compound, space group, system, measured, theory, result
Rb2CoCrS4, Fddd, -, -, HSE06, calculated smallest valence-to-conduction band separation at the same k-point 0.94 eV
triclinic C20H14MnO10, P-1, -, -, r2SCAN+rVV10 shifted to the HSE06 gap, direct optical absorption onset E_onset at 10 μm⁻¹ 4.46 eV
tetragonal silver indium selenide, -, geometry optimized at the r²SCAN+rVV10 level, "band gap = 1.22 eV (chalcopyrite, 13 K, optical absorption)", "G0W0@r2SCAN, plus r2SCAN's shift by spin-orbit coupling", calculated smallest valence-to-conduction band separation at the same k-point 1.05 eV
γ-copper(I) iodide, -, geometry optimized at the r²SCAN+rVV10 level, "band gap = 2.95 eV (sphalerite, 298 K, direct)", "r2SCAN+rVV10 with independent particles and G0W0's gap, where absorption reaches 1 per μm", calculated optical band gap energy 2.99 eV